Calculated properties

Calculations on PtVMoS6 (Cm) (at 2 GPa) with r²SCAN+rVV10 yield a volume per atom of 17 A^3/atom.

Calculations on V5Ge3 (P63/mcm) (-1.5% biaxial strain in the (0001) plane) with PBEsol yield a volume per atom of 13 A^3/atom. In the lab, unstrained V5Ge3 (P63/mcm) shows a volume of 14.23 Å³/atom (diffraction).

Calculations on CoPd2PtSe6 (R-3) with optB86b-vdW (remark: doubtful: it includes the strain energy of another functional's geometry) yield an E_form of -0.2 eV atom⁻¹.

With B1WC, we obtain for ordered Sr0.25Ca0.75GeO3 (Pm, No. 6) a calculated direct gap Eg,dir of 3.389 eV.

With HSE06, we obtain for Ta5Sc (Cm, No. 8) (pressure: 1 GPa) a N(E) within ~0.2 eV of EF of 0.666 states/eV per atom.

Calculations on Au2Sn3Pb (P-4m2) with PBEsol yield a ΔE relative to the Pn-3m configuration of -4.886 meV per atom.

With MEAM (force field), we obtain for Ni3CoFe4 (P4mm, No. 99) ((100) biaxial strain, ε = +2%) a volume per atom of 12 A^3/atom.

With r²SCAN+rVV10, we obtain for MgGa6Al (P4/mmm) (at 7.5 GPa) a N(E) within ~0.2 eV of EF of 0.327 states/eV per atom.

Calculations on Ta6WPd (I4/mmm) with HISS yield a calculated Eg of 0.0 eV.

With PET-MAD-S 1.6+D3(BJ) (machine-learned potential), we obtain for Cd2Mg2CsAs3 (Pmmm, No. 47) a volume per atom of 27 A^3/atom.

With HSE06, we obtain for Mo2VZrN4 (P2/m, No. 10) (P2/m chemical order, 44% hetero-pairs) a N(E) within ~0.4 eV of EF of 0.368 states/eV per atom.

Calculations on MgHF (I41md, No. 109) with PET-MAD-S 1.6 (machine-learned potential) yield a volume per atom of 11 A^3/atom.